W2CoNiSi2 (Ama2, no. 40) was studied in r²SCAN, where its compression modulus equals 298 GPa.

kesterite Ag2MnSnSe4 was studied in r²SCAN, where its E_form equals -0.47 eV atom⁻¹.

LiPdBe (P4mm, no. 99) was studied in r²SCAN, where its G-modulus equals 26 GPa and its Young modulus equals 66 GPa.

Within r2SCAN+rVV10, SrAcS2F (P4/nmm, no. 129) is found to have an atomic volume of 23.4 A^3/atom.

Within HSE, Cu3TaSe3S (R3m, no. 160) is found to have a computed electronic band gap of 2.57 eV.

Within GGA-PBE, full-Heusler Ni2ZrGa is found to have a compression modulus of 152 GPa.

Within r2SCAN+rVV10, Cu2HgSnTe4 (I-42m, no. 121) is found to have a computed electronic band gap of 0.00 eV.

Within HSE, Ag2HgSnTe4 (I-4, no. 82) is found to have a computed electronic band gap of 0.50 eV.

Within r²SCAN, GdAl4C4 (P-3m1) is found to have an atomic volume of 12.6 A^3/atom.

Within r2SCAN+U, NiSbO4 (I41md, no. 109) is found to have an atomic volume of 10.6 A^3/atom.

Cs2Hg3Te4 (Ibam, no. 72) was studied in a Pourbaix diagram (r2SCAN+rVV10, with tabulated energies of ions and oxides), where its highest atomic fraction in aqueous or gaseous species (excluding O and H atoms) at pH 1 over the potential range −0.7 to 0.7 V equals 100 %, its V(O-containing solid products)/V(parent) at maximum ΔG_pbx over −0.7 to 0.7 V, pH 1 equals 0.0 and its maximum Pourbaix decomposition energy at pH 1 from −0.7 to 0.7 V equals 0.68 eV atom⁻¹.

Yb2AuSb (Fm-3m, no. 225) (without spin polarization) was studied in GGA-PBE, where its E_form equals -0.89 eV atom⁻¹.

Within r²SCAN, LaCoC2 (Amm2, no. 38) is found to have a net magnetic moment μ of 0.00 μ_B/atom.

Within r²SCAN, Sr2(CN2)Br2 (C2/m, no. 12) is found to have an atomic volume of 23.1 A^3/atom.

Within r²SCAN, BaVRuH6 (Fdd2, no. 43) is found to have a degree of spin polarisation of a current flowing in the best direction of 0.0 %, a maximum altermagnetic spin splitting of 0.00 eV, an average altermagnetic spin splitting of 0.000 eV and an altermagnetic (AM) stabilisation energy ΔE = min(E_non-AM) − min(EAM) of -9.6 meV per magnetic atom.

Within r²SCAN, Rh8Pd4Te5 (I4/m, no. 87) is found to have a G-modulus of 34 GPa and a Young modulus of 96 GPa.